crystal	symmetry	method	remark	volume [Å³/atom]	experiment
BaSr3Cu2O6	C2	DFT (r2SCAN)	-	15.2	-
LaRhPtAl₂	No. 129	DFT (PBEsol)	-	18.7	-
YAlSi	No. 109	DFT (r2SCAN)	-	20.3	YAlSi (Cmcm): volume = 19.57 Å³/atom (diffraction)
Sb₃Te₂	No. 12	DFT (PBEsol)	-	30.5	-
Ga₆PAs₅	No. 5	hybrid DFT (HSE06)	-	22.5	-
rock-salt aluminum arsenide	-	GFN1-xTB (tight binding)	-	16.5	AlAs (F-43m): volume = 22.67 Å³/atom (diffraction)
Fe₉Se₇S	No. 216	SevenNet-l3i5 (machine-learned potential)	-	16.1	-
Co₃IrGa₄	No. 47	DFT (r2SCAN)	-	12.3	-
CaRu₂O₆	No. 162	MACE-MPA-0 (machine-learned potential)	-	13.3	-
TiCo2Al5	P2/m	r2SCAN+rVV10	-	13.6	-
KHg₄Bi₃	No. 123	SevenNet-l3i5 (machine-learned potential)	-	34.2	-
ZrNb₂CrC₄	No. 160	DFT (r2SCAN)	doubtful	11.1	-
Cu₂SiS₃	No. 44	PET-OMat-S (machine-learned potential)	-	17.8	-
AlPS₃Se	No. 1	PET-MAD-S 1.6+D3(BJ) (machine-learned potential)	-	23.1	-
LaIrRhSb₂	No. 129	DFT (r2SCAN)	-	21.9	-
Al2SiS	I-42d	MS-PBEl	-	22.0	-
MgHg₂Te₃	No. 9	r2SCAN+D3(BJ)	-	34.2	-
CaZnSi	No. 194	DFT (PBEsol)	-	20.4	-
ScZn₂	No. 194	DFT (PBEsol)	-	16.2	-
SrAuCuGe₂	No. 119	PET-OMat-S (machine-learned potential)	-	20.6	-
BaCaNi4Ge2	P-6m2	PET-OMat-S (machine-learned potential)	-	19.3	-
YPdGe2	Cmcm	SevenNet-l3i5 (machine-learned potential)	-	19.9	-
In₄TeSe₂S	No. 6	rev-vdW-DF2	-	30.9	-
RbKMg₂Bi₂	No. 99	mBEEF	-	35.2	-
Cd₂Zn₃TeSSe₃	No. 6	N12	-	25.2	-
Pt2Sn2MoWS12	C2	rev-vdW-DF2	-	21.1	-
La₂PtAs₂	No. 194	PET-OMat-S (machine-learned potential)	-	25.5	-
HZO (HfZrO₄)	No. 125	DFT (r2SCAN)	-	11.1	-
BaTaNb3O6	I4/mmm	DFT (PBEsol)	-	12.9	-
Hf₃ZrIr₂Ga₆	No. 160	PET-OMat-S (machine-learned potential)	-	16.9	-
VW₃C₄	No. 42	DFT (r2SCAN)	-	10.2	-
BaAu4As2	C2/m	DFT (PBEsol)	-	23.2	-